Calculations on filled skutterudite CeFe4P12 [Im-3] with HSEsol yield an average volume per atom of 13.2 Å³ per atom.
Experimentally, BiOCl (P4/nmm) has a volume of 18.52 Å³/atom (diffraction). Calculations on tetragonal bismuth oxychloride [P4/nmm] with PBE+D3 yield an average volume per atom of 18.7 Å³ per atom.
Experimentally, Ba2GdInSe5 (Cmc21) has a volume of 29.57 Å³/atom (153 K, diffraction). Calculations on Ba2GdInSe5 [Cmc21] with RPBE yield an average volume per atom of 32.7 Å³ per atom.
In experiments on Sn (Fd-3m), the volume is 34.19 Å³/atom (diffraction). Calculations on diamond cubic tin with r²SCAN yield an average volume per atom of 35.4 Å³ per atom.
Experiment gives NaSb (P21/c) a volume of 29.80 Å³/atom (diffraction). With RPBE, we obtain for NaSb [P2₁/c] an average volume per atom of 32.1 Å³ per atom.
When KH (Fm-3m) is measured, the volume is 23.15 Å³/atom (diffraction). Calculations on KH (potassium hydride) [Fm-3m] with GGA-PBE yield an average volume per atom of 23.1 Å³ per atom.
In the lab, V5O9 (P-1) shows a volume of 9.99 Å³/atom (diffraction). With vdW-DF3-opt2, we obtain for Magnéli phase V₅O₉ [P-1] an average volume per atom of 9.9 Å³ per atom.
When Pd2MnSn (Fm-3m) is measured, the volume is 16.25 Å³/atom (diffraction). Calculations on full-Heusler Pd₂MnSn with r2SCAN+D4 yield an average volume per atom of 16.1 Å³ per atom.
With PET-OMATPES (a learned potential that was trained on r2SCAN), at its own relaxed structure and not DFT's, we obtain for C15 CePt₂ an average volume per atom of 19.1 Å³ per atom.
With r2SCAN0, we obtain for BaV2O6·H2O [P212121] an average volume per atom of 13.4 Å³ per atom.
Experimentally, HgF2 (Fm-3m) has a volume of 14.17 Å³/atom (diffraction). Calculations on cubic mercuric fluoride with revTPSS yield an average volume per atom of 14.4 Å³ per atom.
Calculations on Nb2AlC MAX phase [P63/mmc] with rev-vdW-DF2 yield an average volume per atom of 14.5 Å³ per atom.